{"compound": "Fe2Mo3O8", "space_group": "P63mc", "method": "r²SCANh", "maximum local magnetic moment [μ_B]": 3.49, "magnetisation μ_0M [T]": 0.00, "energy of the lowest non-ferromagnetic order relative to the ferromagnetic state [meV per magnetic atom]": -4, "experimental value": "ordered moment = 4.6 μB (for Fe, 4.2 K, neutron powder diffraction)"}
{"compound": "MnO", "space_group": "I-4m2", "method": "r2SCAN", "maximum local magnetic moment [μ_B]": 3.87, "magnetisation μ_0M [T]": 0.00, "energy of the lowest non-ferromagnetic order relative to the ferromagnetic state [meV per magnetic atom]": -276, "experimental value": "MnO (Fm-3m): ordered moment = 5 μB (for Mn, neutron diffraction)"}
{"compound": "Fe7Ga12Al12", "space_group": "Pm-3", "method": "r2SCAN", "maximum local magnetic moment [μ_B]": 0.64, "magnetisation μ_0M [T]": 0.00, "energy of the lowest non-ferromagnetic order relative to the ferromagnetic state [meV per magnetic atom]": -2}
{"compound": "V5S8", "space_group": "C2/m, no. 12", "method": "r2SCAN", "maximum local magnetic moment [μ_B]": 1.77, "magnetisation μ_0M [T]": 0.00, "energy of the lowest non-ferromagnetic order relative to the ferromagnetic state [meV per magnetic atom]": -3, "experimental value": "ordered moment = 1.5 μB (for V, neutron diffraction)"}